crystal  symmetry  case  theory  remark  result  experiment
stishovite (silica)  P4_2/mnm  (001) surface, thickness t = 12.1 Å  PBE+D3(BJ)  -  calculated lowest direct bandgap 2.418 eV  bulk SiO2 (P42/mnm): optical gap = 8.75 eV (single crystal, 290 K, optical absorption threshold)
LiMg2Sn  Cm  (010) surface, 8.1 Å film  DFT (PBEsol)  -  electronic DOS in a window of about ±0.2 eV centered on the Fermi energy 0.217 states/eV per atom  -
2H-TaS2  P63/mmc  -  PBE+D3(BJ)  -  cell parameter a 3.301 angstrom; cell parameter along the c axis 12.04 angstrom; ρ 7.166 g/cm³; average nearest-neighbor distance 2.467 angstrom; mean layer spacing 6.019 angstrom  a = 3.314, c = 12.097 Å (diffraction), density = 6.86 g/cm³ (hexagonal)
LaAs3O9  C222_1  -  HSE06@PBE  -  calculated maximum bandgap in the neighbourhood of the Fermi energy 4.803 eV; calculated gap between the highest occupied and lowest unoccupied levels 4.803 eV  -
(010)-oriented Al5PAs3Sb surface  Cm  thickness t = 6.1 Å  r2SCAN meta-GGA  -  E_vac − E_VBM 5.46 eV  -
(11-20)-oriented wurtzite cadmium sulfide surface  -  thickness t = 10.5 Å  PW91  doubtful: it includes the strain energy of another functional's geometry  surface energy 0.33 J/m2  -
t-zirconia  -  -  DFT (PBE)  -  atomic volume 11.5 Å3/atom  volume = 11.13 Å³/atom (diffraction)
Ti2CO2  I-4m2  sheet, 3 layers  optB88-vdW  -  hole conductivity effective mass (directional harmonic mean) 2.938 m₀  -
Ta  Im-3m  -  DFT (PBEsol)  -  electronic DOS in a window of about ±0.4 eV centered on the Fermi energy 1.271 states/eV per atom  -
(100)-oriented LaPd2Sb2 surface  P4/nmm  thickness t = 7.0 Å  DFT (PBEsol)  -  electronic DOS in a window of about ±0.2 eV centered on the Fermi energy 0.522 states/eV per atom  -
CaC2-II  C2/c  (010) surface, 4.1 Å film  r2SCAN meta-GGA  -  average nearest-neighbor distance 1.651 angstrom; vertical distance between the film's topmost and bottommost nuclei 2.996 angstrom; shortest nearest-neighbor distance 1.251 angstrom  -
LiAlO2  P41212  (001) surface, 9.4 Å film  revPBE+D3(BJ)  -  calculated energy band gap 3.96 eV  -